First-principles data

trigonal YScGaN3 [P3m1], point defect Zn_Ga, 1 in 4 | DFT (LDA) | unit-cell parameter a 3.221 Å | length of lattice vector c 7.592 Å | average nearest-neighbor distance at the 6-coordinate dopant site 2.229 Å | volumetric strain based on volume per atom 0.393 %
tetragonal Li2Fe2PSb [P4mm] | DFT-PBEsol | unit-cell parameter a 3.808 Å | length of lattice vector c 6.204 Å | calculated density 5.136 g cm⁻³ | mean nearest-neighbour (NN) spacing 2.420 Å | mean Sb–neighbor distance (4 nearest neighbors) 2.487 Å
trigonal CdZn2S3 [P3m1], point defect As_S (next to 1 Cd and 3 Zn), 16.7% As | DFT-PBE | unit-cell parameter a 3.942 Å | length of lattice vector c 10.04 Å | average nearest-neighbor distance at the 4-coordinate dopant site 2.555 Å | volumetric strain based on volume per atom 2.051 %
orthorhombic Cr3CoS4Br4 [Amm2] | rev-vdW-DF2 | unit-cell parameter a 4.641 Å | b 6.958 Å | length of lattice vector c 15.88 Å | calculated density 4.291 g cm⁻³ | mean nearest-neighbour (NN) spacing 2.368 Å | mean interlayer d-spacing 7.941 Å
SbIn2Bi3 [P-6m2] | DFT-PBE | unit-cell parameter a 4.330 Å | length of lattice vector c 11.96 Å
NiSi, (100)-oriented slab, about 8 Å thick | DFT-PBE | unit-cell parameter a 3.391 Å | b 5.602 Å | mean nearest-neighbour (NN) spacing 2.284 Å | geometric thickness (center to center of the outermost atoms) 6.739 Å
Sn3S2Se3Te, 2D form | DFT-PBE | unit-cell parameter a 3.863 Å | b 20.00 Å | mean nearest-neighbour (NN) spacing 2.689 Å | geometric thickness (center to center of the outermost atoms) 3.528 Å | mean Sn–neighbor distance (6 nearest neighbors) 2.736 Å
trigonal TaNb3V2N6 [P3m1], point defect W_Nb (site 2 of 3), 11.1% W | DFT-r2SCAN | unit-cell parameter a 2.887 Å | length of lattice vector c 16.79 Å | average nearest-neighbor distance at the 6-coordinate dopant site 2.175 Å | volumetric strain based on volume per atom -0.417 %
VPtSSe3 [Pm] | PBE+D3(BJ) | unit-cell parameter a 5.504 Å | b 3.553 Å | length of lattice vector c 5.869 Å | calculated density 7.455 g cm⁻³ | mean nearest-neighbour (NN) spacing 2.421 Å | cell angle beta (conventional cell) 91.65 °
monoclinic ordered MoTe0.75S1.25 [Cm], point defect Sc_Mo (next to 4 S and 2 Te), 12.5% Sc | r²SCAN+D3(BJ) | unit-cell parameter a 26.71 Å | b 3.299 Å | length of lattice vector c 5.788 Å | average nearest-neighbor distance at the 6-coordinate dopant site 2.620 Å | volumetric strain based on volume per atom 1.263 %
wurtzite AlAs [P63mc] | DFT-r2SCAN | unit-cell parameter a 4.005 Å | length of lattice vector c 6.588 Å
orthorhombic ordered Sc0.5In0.5N [Pmm2], point defect C_N (site 5 of 6), 16.7% C | DFT-r2SCAN | unit-cell parameter a 3.239 Å | b 4.683 Å | length of lattice vector c 9.746 Å | average nearest-neighbor distance at the 6-coordinate dopant site 2.334 Å | volumetric strain based on volume per atom 1.880 %
trigonal Ta2W2CN3 [P3m1] | DFT-PBEsol | unit-cell parameter a 2.911 Å | length of lattice vector c 11.38 Å | calculated density 15.59 g cm⁻³ | mean nearest-neighbour (NN) spacing 2.181 Å | shortest interatomic contact 2.153 Å
rhombohedral GeBi2Se2Te2 [R3m], point defect As_Se (next to 6 Bi), 1 in 8 | rev-vdW-DF2 | unit-cell parameter a 4.215 Å | length of lattice vector c 40.20 Å | average nearest-neighbor distance at the 6-coordinate dopant site 3.026 Å | volumetric strain based on volume per atom -1.300 %
orthorhombic In2NAs [Pmc2_1] | DFT-PBEsol | unit-cell parameter a 3.888 Å | b 6.788 Å | length of lattice vector c 6.379 Å | calculated density 6.284 g cm⁻³ | mean nearest-neighbour (NN) spacing 2.292 Å | mean In–neighbor distance (2 nearest neighbors) 2.205 Å
rhombohedral GeSb2S4 [R3m] | r²SCAN+rVV10 | unit-cell parameter a 3.836 Å | length of lattice vector c 38.41 Å
orthorhombic AlOCl [Pmmn] | r²SCAN+D3(BJ) | unit-cell parameter a 3.134 Å | b 3.610 Å | length of lattice vector c 7.754 Å [experiment: a = 3.61, b = 3.62, c = 7.67 Å (diffraction, on the paper's own axes)]
Bi4Sb2Te5Se [P3m1] | PBE+D3(BJ) | unit-cell parameter a 4.341 Å | length of lattice vector c 23.45 Å
rhombohedral ordered In0.5Al1.5O3 [R3] | DFT-PBEsol | unit-cell parameter a 4.965 Å | length of lattice vector c 13.32 Å | calculated density 5.111 g cm⁻³ | mean nearest-neighbour (NN) spacing 1.898 Å | mean Al–neighbor distance (6 nearest neighbors) 1.936 Å
monoclinic InGaAlSb3 [Cm] | DFT-PBEsol | unit-cell parameter a 7.669 Å | b 13.29 Å | length of lattice vector c 7.673 Å | calculated density 5.191 g cm⁻³ | mean nearest-neighbour (NN) spacing 2.680 Å | cell angle beta (conventional cell) 109.3 °
monoclinic ordered SnS0.5Se1.5 [Cm] | r²SCAN+D3(BJ) | unit-cell parameter a 13.96 Å | b 3.787 Å | length of lattice vector c 6.549 Å | calculated density 5.496 g cm⁻³ | mean nearest-neighbour (NN) spacing 2.649 Å | cell angle beta (conventional cell) 117.9 °
ZrTe2 [P-3m1] | PBE+D3(BJ) | unit-cell parameter a 3.875 Å | length of lattice vector c 6.534 Å [experiment: a = 3.94 Å (CdI2 type)]
BaCdAsF [P4/nmm] | DFT (LDA) | unit-cell parameter a 4.333 Å | length of lattice vector c 9.246 Å [experiment: a = 4.401 Å (powder)]
cubic MgCuSn [F-43m] | DFT-PBE | unit-cell parameter a 6.248 Å [experiment: a = 6.262 Å (MgAgAs type)]
orthorhombic Pb3Se2Te [Immm] | DFT-r2SCAN | unit-cell parameter a 4.448 Å | b 6.321 Å | length of lattice vector c 13.35 Å
CuAl2-type Zr2Rh, point defect Ni_Rh, 1 in 8 | DFT-r2SCAN | unit-cell parameter a 6.498 Å | length of lattice vector c 5.581 Å | average nearest-neighbor distance at the 10-coordinate dopant site 2.760 Å | volumetric strain based on volume per atom -1.106 %
hexagonal Ti5Nb [P6/mmm], point defect Zr_Ti (14-fold site), 1 in 30 | DFT-r2SCAN | unit-cell parameter a 4.629 Å | length of lattice vector c 5.646 Å | average nearest-neighbor distance at the 14-coordinate dopant site 3.040 Å | volumetric strain based on volume per atom 1.109 %
Mn3Ir [P63/mmc] | DFT-PBEsol | unit-cell parameter a 5.115 Å | length of lattice vector c 4.006 Å | calculated density 13.07 g cm⁻³ | mean nearest-neighbour (NN) spacing 2.443 Å | shortest interatomic contact 2.411 Å [experiment: Mn3Ir (L12 (AuCu3 type), Pm-3m): density = 11070 kg/m³, or 11.07 g/cm³]
ReO3-type WO3 | DFT-r2SCAN | unit-cell parameter a 3.808 Å [experiment: a = 3.772 Å (powder)]
cubic DyLaCdZn [F-43m] | DFT (LDA) | unit-cell parameter a 7.340 Å | calculated density 8.050 g cm⁻³ | mean nearest-neighbour (NN) spacing 3.178 Å | shortest interatomic contact 3.178 Å
trigonal Ni2Ge3 [P-3m1] | DFT-PBE | unit-cell parameter a 4.017 Å | length of lattice vector c 5.395 Å | calculated density 7.384 g cm⁻³ | mean nearest-neighbour (NN) spacing 2.505 Å | shortest interatomic contact 2.505 Å
monoclinic GaAl2B2N5 [Cm], point defect Mg_Al (site 1 of 2), 25% Mg | DFT-PBEsol | unit-cell parameter a 15.14 Å | b 2.842 Å | length of lattice vector c 4.247 Å | average nearest-neighbor distance at the 4-coordinate dopant site 2.000 Å | volumetric strain based on volume per atom 1.633 %